First-principles data

U$_{2}$MnO$_{6}$ (Immm) by r²SCAN+U => magnetic moment 0.00 μB per atom
Ga$_{3}$Ti$_{2}$ (P4/m) by PBE => shear modulus G 69.6 GPa, Young's modulus E 172 GPa
Mn9O10 (Cm) by r²SCAN+U => E$_{f}$ -1.95 eV per atom
HfK$_{2}$As$_{2}$ (Ibam) by r²SCAN+rVV10 => E$_{f}$ -0.82 eV per atom
TaSrO$_{2}$N (P2$_{1}$2$_{1}$2$_{1}$) by r²SCANh => calculated minimum direct energy gap 2.05 eV, calculated E$_{gap}$ with SO coupling 1.98 eV, density 8.00 g/cm^3, energy above the lowest-energy combination of other phases 5 meV per atom [lab value: TaSrO2N (alloy, I4/mcm): band gap = 2.11 eV; TaSrO2N (tetragonal perovskite, I4/mcm): band gap = 2.1 eV (powder, diffuse reflectance)]
Pd2IrTe4 (R-3m) by r²SCAN+rVV10 => volume 23.3 Å³/atom
H$_{5}$B$_{7}$O$_{8}$ (C2) by PBE => volume 21.3 Å³/atom
CsH$_{7}$ (P2$_{1}$3) by r²SCAN => density 1.75 g/cm^3, energy above the lowest-energy combination of other phases 25 meV per atom, E$_{coh}$ 2.17 eV per atom
AlNaS$_{2}$ (R$\bar{3}$m) by HSEsol => volume 17.5 Å³/atom
Co$_{2}$CdO$_{4}$ spinel by r²SCAN => magnetic moment 0.00 μB per atom
Al$_{5}$Ni$_{2}$Y (Immm) by PBE => density 4.31 g/cm^3, energy above the lowest-energy combination of other phases 11 meV per atom, E$_{coh}$ 4.44 eV per atom, N(E$_{F}$) 0.31 per eV per atom
CoFe$_{5}$P$_{3}$ (Ama2) by r²SCAN => volume 10.9 Å³/atom
PtScSi (Pnma) by r²SCAN => density 8.96 g/cm^3, energy above the lowest-energy combination of other phases -56 meV per atom, E$_{coh}$ 6.06 eV per atom, N(E$_{F}$) 0.36 per eV per atom
LiSbS2 (Pna21) by r²SCAN => magnetic moment 0.00 μB per atom
Rb4NaCr3F12 (I41md) by r²SCAN+U => magnetic moment 0.00 μB per atom
CaMgSi (P-62m), no spin by r²SCAN => shear modulus G 47 GPa, Young's modulus E 109 GPa